Q: What does TASK give for tetragonal ordered GeS0.75Se0.25 (#139) (remark: doubtful: the gap is so narrow that the bands may be crossed or inverted)?
A: The theoretical E_gap is 0.12 eV.

Q: What does HSE06@PBE give for tetragonal silver tetraiodomercurate (#111)?
A: The theoretical E_gap is 2.01 eV.
Experimentally, Ag2HgI4 (I-4) has a band gap of 2.45 eV (nanostructure, diffuse reflectance).

Q: What does MS1 give for tetragonal LaFe2C2 (#139) (+4.5% biaxial strain in the (001) plane, other dimensions held)?
A: The theoretical E_gap is 0.00 eV.

Q: What does HSE give for TaPt3Zn2 (P4/mmm)?
A: The theoretical E_gap is 0.00 eV.

Q: What does N12 give for tetragonal Sc6AlN7 (#139)?
A: The theoretical E_gap is 0.00 eV.

Q: What does HSE give for tetragonal Ni5Li (#123)?
A: The theoretical E_gap is 0.00 eV.

Task: estimate the HSE result for tetragonal PtPd2Mg (#123).
Answer: theoretical E_gap 0.00 eV

Q: What does PBEsol+SOC give for monoclinic SnHgS2 (#5)?
A: The theoretical E_gap is 0.00 eV.

Q: What does HSE give for orthorhombic PdNi3Si4 (#38)?
A: The theoretical E_gap is 0.00 eV.

Q: What does HSE give for hexagonal MgHg2Se3 (#186)?
A: The theoretical E_gap is 0.67 eV.

Task: estimate the M06 result for orthorhombic Cd2ZrO4 (#55) (on the lattice of Ca2ZrO4).
Answer: theoretical E_gap 3.39 eV

Q: What does HSE give for orthorhombic SrPdRuGe2 (#22)?
A: The theoretical E_gap is 0.00 eV.

Q: What does OFR2 give for trigonal ordered W0.5Mo0.5SiC2 (#156) (+1% uniaxial strain along [0001])?
A: The theoretical E_gap is 0.00 eV.

Task: estimate the optB88-vdW result for Rb2MgCdF6 (Fm-3m) (+2.25% biaxial strain in the (001) plane, other dimensions held).
Answer: theoretical E_gap 5.02 eV

Q: What does AM05 give for monoclinic NiCuAg3 (#8)?
A: The theoretical E_gap is 0.00 eV.

Q: What does HSE give for tetragonal Y4NiCu3 (#123)?
A: The theoretical E_gap is 0.00 eV.

Task: estimate the r²SCAN result for La3Zn2Ge (P4/mmm).
Answer: theoretical E_gap 0.00 eV

Task: estimate the r2SCAN+rVV10 result for cubic NbV2 (#227).
Answer: theoretical E_gap 0.00 eV

Q: What does HSE give for orthorhombic sodium nitrite (#38)?
A: The theoretical E_gap is 3.37 eV.
Experimentally, NaNO2 (Imm2) has an optical gap of 3.14 eV (single crystal, 298 K, approximate, optical absorption edge).

Task: estimate the PBE0 result for monoclinic CdPb5Se6 (#12).
Answer: theoretical E_gap 1.70 eV

Q: What does HSE give for Ta4WMoAg2 (Amm2) (on the lattice of Ta4WMoRu2)?
A: The theoretical E_gap is 0.00 eV.

Q: What does LDA+U give for monoclinic ordered CuIn0.5Al0.5O2 (#10)?
A: The theoretical E_gap is 1.59 eV.

Q: What does TPSSh give for triclinic La2GdAl3Te6 (#1) (remark: doubtful)?
A: The theoretical E_gap is 0.71 eV.

Q: What does r2SCAN+rVV10 give for rhombohedral BaLa2SnO6 (#146)?
A: The theoretical E_gap is 3.74 eV.